ordered FeSn<sub>0.5</sub>Si<sub>0.5</sub> (space group P-6m2, No. 187) was studied in PBE, where its N(E) within ~0.4 eV of E<sub>F</sub> equals 0.923 states/eV per atom, its spin polarization ratio near the Fermi energy equals -53.59 % and its max. atomic spin moment m<sub>s</sub> equals 1.278 μ_B. Hf3CN2 (space group P6322) (+2.4% biaxial strain in the (0001) plane) was studied in r²SCAN, where its N(E) within ~0.4 eV of E<sub>F</sub> equals 0.265 states/eV per atom and its average in-plane stress (tensile positive) equals 14.79 GPa. Within PBE, BFeMo (space group Fmmm, No. 69) is found to have a N(E) within ~0.4 eV of E<sub>F</sub> of 0.692 states/eV per atom and a max. atomic spin moment m<sub>s</sub> of 1.949 μ_B. Within PBEsol, As<sub>3</sub>BiCu<sub>4</sub>S<sub>4</sub> (space group Pm, No. 6) (-1.6% biaxial strain in the (001) plane) (remark: doubtful: the average over energy may be far from the value at the Fermi level itself, and can even change the other way) is found to have a N(E) within ~0.4 eV of E<sub>F</sub> of 0.134 states/eV per atom. O<sub>5</sub>TaV (space group Cmmm, No. 65) (on the lattice of TaNbO5) was studied in r²SCAN, where its N(E) within ~0.4 eV of E<sub>F</sub> equals 0.144 states/eV per atom. Within LDA+SOC, Li<sub>7</sub>Sn<sub>2</sub> (space group Cmmm, No. 65) (+1.5% uniaxial strain along [010], other dimensions held) is found to have a N(E) within ~0.4 eV of E<sub>F</sub> of 0.168 states/eV per atom. Within PBE, As<sub>2</sub>O<sub>7</sub>Pb<sub>2</sub> (space group Fd-3m, No. 227) (remark: doubtful) is found to have a N(E) within ~0.4 eV of E<sub>F</sub> of 0.316 states/eV per atom. InPtSn (space group P4/mmm, No. 123) was studied in PBEsol, where its N(E) within ~0.4 eV of E<sub>F</sub> equals 0.338 states/eV per atom and its energy difference ΔE with respect to the Pmmn ordered configuration equals 7.639 meV per atom. AlAs<sub>3</sub>B<sub>2</sub> (space group P-3m1, No. 164) was studied in r²SCAN+rVV10, where its N(E) within ~0.4 eV of E<sub>F</sub> equals 0.316 states/eV per atom. Al<sub>7</sub>Co<sub>3</sub>Ti<sub>6</sub> (space group Pmm2, No. 25) (+1.2% shear strain between [100] and [010]) was studied in PBE, where its N(E) within ~0.4 eV of E<sub>F</sub> equals 0.916 states/eV per atom, its spin polarization ratio near the Fermi energy equals 1.47 %, its max. atomic spin moment m<sub>s</sub> equals 0.335 μ_B, its elastic strain energy equals 0.672 meV per atom and its stress in shear equals 1.215 GPa. Ta3NbTi2C6 (space group C2) (at 5 GPa) was studied in optB88-vdW, where its N(E) within ~0.4 eV of E<sub>F</sub> equals 0.314 states/eV per atom. Within LDA, ordered Ta<sub>0.25</sub>Nb<sub>0.75</sub>S<sub>2</sub> (space group P2/m, No. 10) is found to have a N(E) within ~0.4 eV of E<sub>F</sub> of 0.575 states/eV per atom. In the lab, InP (F-43m) shows a shear modulus of 34 GPa, a Young's modulus of 86 GPa, a Poisson's ratio of 0.292 (isotropic average of measured elastic constants) and a longitudinal speed of sound of 5.13 km/s. In the lab, InP (zincblende, F-43m) shows a transverse speed of sound of 3.103 km/s (300 K, one of two shear modes). B1 InP was studied in PBEsol, where its N(E) within ~0.4 eV of E<sub>F</sub> equals 0.458 states/eV per atom, its polycrystalline shear modulus in the Voigt-Reuss-Hill approximation equals 40.72 GPa, its Hill Young's modulus E<sub>H</sub> equals 105.4 GPa, its ν (Hill average) equals 0.294, its polycrystalline longitudinal sound velocity equals 4.841 km/s and its isotropic aggregate V<sub>S</sub> equals 2.614 km/s. Within WC, CsRbAg2F6 (space group P4/mmm) (P4/mmm order with 33% unlike pairs) (remark: doubtful: the cells may differ in a second way, such as a distortion that only some of them made, so their differences needn't come from the stated change) is found to have a N(E) within ~0.4 eV of E<sub>F</sub> of 0.276 states/eV per atom. Within PBEsol, InSb (space group Immm, No. 71) is found to have a N(E) within ~0.4 eV of E<sub>F</sub> of 0.397 states/eV per atom and a ΔE relative to the WZ phase of 42.97 meV per atom. Within PBE, ordered Hf<sub>0.5</sub>Zr<sub>0.5</sub>AuAl (space group P-62m, No. 189) is found to have a N(E) within ~0.4 eV of E<sub>F</sub> of 0.455 states/eV per atom.